Computed values

Ba3Ni4P4H2 (P4mm) by r2SCAN => V/N 18 Å^3/atom
YIrTe (F-43m) by r2SCAN => V/N 23 Å^3/atom
GaSBr (Pnma) by r2SCAN+rVV10 => V/N 26 Å^3/atom
MoGa2Al3 (P6_322) by r2SCAN => mass per unit volume 5.74 g/cc, energy relative to competing phases 88 meV/atom, E_coh 3.83 eV/atom, N(E_F) 0.15 per eV per atom
CH3NH3SnI3 (R3m) by HSE06 with spin-orbit coupling => fraction of the CBM spin texture along a single axis (HSE06) 50 %, CBM spin splitting (HSE06) 4 meV, conduction-band split-off energy (HSE06) 0.488 eV, energy gap E_g from the HSE06 hybrid functional with spin–orbit interaction 0.43 eV, uniaxial share of the spin texture around the valence band maximum, calculated with HSE06 50 %, HSE06 spin splitting at the valence band maximum 0.000 meV
Sc3CdO (Pm-3m) by r2SCAN => phonon-limited resistivity at 300 K along the most conductive direction (r2SCAN) 23.57 μΩ cm, resistivity ratio of the least conductive to the most conductive direction at the r2SCAN level 1, phonon-limited electrical resistivity at 77 K from the Ziman formula 1.99 μΩ cm, r2SCAN relative temperature coefficient of the electron-phonon resistivity, d(ln ρ)/dT, at 300 K 0.41 % per K, Drude momentum relaxation time at T = 300 K calculated with r²SCAN 24.7 fs, Drude plasma frequency calculated with r2SCAN 2.90 eV
Cs2Mo3O10 (C2/c) by r2SCAN => formation enthalpy -2.2 eV/atom; vs lab value: formation enthalpy = -3077 kJ/mol (monoclinic, powder, 298.15 K, solution calorimetry)
BaCu2O2 (I4_1/amd) by r2SCAN+rVV10 => calculated E_P at the smallest direct gap 0.00 eV